monoclinic Y2ScIn3Se6 (space group C2/m) / GGA-PBEsol (remark: without LO-TO splitting) / top zone-centre optical mode: 228 cm⁻¹
rhombohedral Hf2Ti2VN5 (space group R-3m), Hf_Ti⁰, pure-element reservoirs, 40-atom supercell / HSE06 (remark: doubtful: it includes the strain energy of another functional's geometry) / formation enthalpy: -0.6 eV
CoNi2 (space group I41/amd) / GGA-PBEsol / polycrystalline shear wave velocity: 3.541 km s⁻¹ / elastic-constant Debye temperature TD: 538.4 K
hexagonal Ti3Ni3GeSi2(10-10) surface (space group P-62m), 15.8 Å thick layer / HSEsol / mean density of states in a window of roughly ±0.2 eV centred on EF: 0.348 states/eV per atom
Cd2SSe (space group I41/amd), neutral Se vacancy, 32-atom cell, from the pure elements / PET-OMAD-S (machine-learned potential) / formation enthalpy: 1.9 eV
orthorhombic AuCu4 (space group Immm) / EAM (force field) / mean atomic volume: 13 A^3/atom
rhombohedral Ta2Cr2O11 (space group R-3m) / r2SCAN+rVV10 (remark: doubtful) / hole effective mass mh* harmonically averaged over directions: 2.025 m0
CaAlSiO4F (space group C2/c) / HSE06 / formation energy per atom: -3.3 eV per atom; vs expt.: formation enthalpy -2733 kJ/mol, or -3.541 eV/atom (298.15 K, thermodynamic retrieval using the calorimetric entropy)
BaMg2Zn2Ge2 (space group R-3m), (11-20) surface, 8.9 Å film / PET-OMat-S (machine-learned potential) / surface energy: 0.5 J m⁻²
monoclinic Sr3YIr8 (space group Cm) / r²SCAN / mean density of states in a window of roughly ±0.4 eV centred on EF: 0.799 states/eV per atom
monoclinic ordered Sc2Te1.5Se1.5 (space group C2) / OFR2 (remark: doubtful) / CBM effective mass: 1.06 m0
tetragonal Ca3MgIn12 (space group P4/mmm), V_In⁰ (site 3 of 5), simulation box of 32 atoms / r²SCAN / average nearest-neighbor outward relaxation at the defect site: -0.059 Å / maximum host-atom displacement Δr_max: 0.334 Å
triclinic LaFeAl11 (space group P-1), H_i⁰, simulation box of 26 atoms / HSE12 / mean density of states in a window of roughly ±0.4 eV centred on EF: 0.322 states/eV per atom
rhombohedral AuCoO2 (space group R-3m), V_O⁰, pure-element reservoirs, 28-atom supercell / BLYP (remark: doubtful: it includes the strain energy of another functional's geometry) / formation enthalpy: 2.4 eV
tetragonal Y2ScAs2 (space group P4/mbm), As_i⁰, pure-element reservoirs, 30-atom supercell / HSE06 (remark: doubtful: it includes the strain energy of another functional's geometry) / formation enthalpy: -1.6 eV
monoclinic ordered K2SiAs0.5P1.5 (space group Cm) / MACE-MPA-0+D3(BJ) (machine-learned potential) / polycrystalline shear wave velocity: 2.209 km s⁻¹ / elastic-constant Debye temperature TD: 247.1 K
trigonal CdCo2F6 (space group P-31m) / r²SCAN / computed widest gap in the density of states around EF: 1.771 eV / computed energy separation between the highest filled and lowest empty states: 1.771 eV
monoclinic YLu3As2SbBi (space group Pm) / BEEF-vdW (remark: doubtful: it includes the strain energy of another functional's geometry) / formation energy per atom: -1.1 eV per atom
trigonal Fe2Si(11-20) surface (space group P-3m1), 5.8 Å thick layer / HSE06 / net magnetic moment μ: 1.8 μ_B/atom
hexagonal Pd6Ge2Sb(10-10) surface (space group P-62m), 12.3 Å thick layer / HSE06 / mean density of states in a window of roughly ±0.2 eV centred on EF: 0.165 states/eV per atom
orthorhombic V2WSi6 (space group C222) / GGA-PBEsol (remark: without LO-TO splitting) / top zone-centre optical mode: 450 cm⁻¹
Y2GaSi2 (space group P4/mbm), neutral Si-on-Ga antisite, 30-atom cell, from the pure elements / mBEEF (remark: doubtful: it includes the strain energy of another functional's geometry) / formation enthalpy: 0.8 eV
tetragonal H8N2IBr (space group P4mm) / LDA / computed energy band gap: 4.0 eV
cubic BeO (space group F-43m) / SevenNet-0 (machine-learned potential) / formation energy per atom: -2.8 eV per atom; vs expt.: BeO (wurtzite, P63mc): formation enthalpy -608 kJ/mol